Simulation summary

In experiments on H2FeO2 (Cmcm), the volume is 7.45 Å³/atom (diffraction). rev-vdW-DF2 predicts that H₂FeO₂ in P3̄m1 has a volume of 8.0 Å³/atom. rev-vdW-DF2 gives SnTaS₄ in P2/m a volume of 22.0 Å³/atom. PET-OMat-S (machine-learned potential) gives WMo in Imma a volume of 16.0 Å³/atom. DFT-LDA gives Sc3Ga2N5 in R-3m a volume of 10.2 Å³/atom. PET-OMAD-S+D3(BJ) (machine-learned potential) predicts that Zr₂Hf₂S₅Se₃ in Cm has a volume of 21.3 Å³/atom. DFT-LDA predicts that Al₂CuTi in Pmn2₁ has a volume of 14.0 Å³/atom. SevenNet-0 (machine-learned potential) predicts that AlInCu₂O₄ in R3̄m has a volume of 12.2 Å³/atom. PET-OMat-S+D3(BJ) (machine-learned potential) predicts that BiSbSeTe2 in R3m has a volume of 30.6 Å³/atom. In the lab, In2Au (Fm-3m) shows a volume of 22.91 Å³/atom (diffraction). r2SCAN meta-GGA gives blue gold (In₂Au) a volume of 23.7 Å³/atom. Experimentally, Pt3Ti (Pm-3m) has a volume of 14.80 Å³/atom (diffraction). PET-OMat-S (machine-learned potential) predicts that L12 Pt₃Ti has a volume of 15.3 Å³/atom. r2SCAN meta-GGA gives CsRbGe2Cl6 in Pm a volume of 32.7 Å³/atom. MACE-MPA-0 (machine-learned potential) predicts that Nb₂KRbO₆ in P4/mmm has a volume of 13.6 Å³/atom. MACE-MPA-0+D3(BJ) (machine-learned potential) predicts that SnHf₂SiO₈ in Pm has a volume of 11.3 Å³/atom. MACE-MPA-0 (machine-learned potential) gives O3-NaCoO2 in R-3m a volume of 10.0 Å³/atom. Experimentally, MgS (Fm-3m) has a volume of 17.61 Å³/atom (diffraction). DFT (PBE) predicts that niningerite (MgS) has a volume of 17.9 Å³/atom. r2SCAN meta-GGA gives InCo₂TiN in P4/mmm (remark: doubtful) a volume of 12.5 Å³/atom.